Computed values

When NiSb (P63/mmc) at ambient pressure is measured, the volume is 17.28 Å³/atom (diffraction). When NiAs-type NiSb (under 5 GPa pressure) is calculated with DFT (LDA), the average volume per atom is 16.0 Å^3/atom.